| formula | space group | system | observed | method | remark | ω_max(Γ) [cm⁻¹] |
|---|---|---|---|---|---|---|
| chalcopyrite ZnGeAs2 | I-42d | -1% uniaxial strain along [100] | unstrained ZnGeAs2 (I-42d): highest zone-centre phonon = 276 cm⁻¹ (room-temperature micro-Raman) | DFT (PBEsol) | without LO-TO splitting | 269 |
| monoclinic CdHgS2 | C2 | - | - | DFT (PBEsol) | without LO-TO splitting | 321 |
| LiScAuGa | F-43m | - | - | PET-MAD-S 1.6 (machine-learned potential) | without LO-TO splitting | 341 |
| cubic Ag7Ir | Fm-3m | (001) plane strained biaxially by +3%, remaining dimensions unchanged | - | HSE06 hybrid DFT | without LO-TO splitting | 154 |
| orthorhombic MoSi4Ti3 | Pmm2 | - | - | DFT (PBEsol) | without LO-TO splitting | 434 |
| tetragonal AlNiSc2 | P4/mmm | - | - | HSE06 hybrid DFT | without LO-TO splitting | 284 |
| tetragonal BIn3N2P2 | P-4m2 | (001) biaxial strain, ε = -0.75% | - | PET-OMAD-S (machine-learned potential) | without LO-TO splitting | 644 |
| rhombohedral O8Sr3TaV | R3m | - | - | r2SCAN+D3(BJ)-ATM | without LO-TO splitting | 933 |
| trigonal Be2Cd2SSe3 | P3m1 | - | - | DFT (PBEsol) | without LO-TO splitting | 591 |
| Al2In3Ga3N8 | P3m1 | - | - | DFT (PBEsol) | without LO-TO splitting | 789 |
| tetragonal Co4GeMn3 | I4/mmm | (100) biaxial strain, ε = +0.8% | - | DFT (PBEsol) | without LO-TO splitting | 301 |
| rhombohedral C4Pb7Si3 | R3m | - | - | PET-MAD-S 1.6 (machine-learned potential) | without LO-TO splitting | 1503 |
| tetragonal Al5CuTi | P4/mmm | - | - | PET-OMat-S (machine-learned potential) | without LO-TO splitting | 336 |
| Ti2Rh | I4/mmm | -1% uniaxial strain along [001] | - | HSE06 hybrid DFT | without LO-TO splitting | 378 |
| LaNiO2 | P4/mmm | - | - | LDA+U | doubtful; without LO-TO splitting | 572 |
| Pb3ZnSe4 | I-42m | - | - | r2SCAN meta-GGA | without LO-TO splitting | 168 |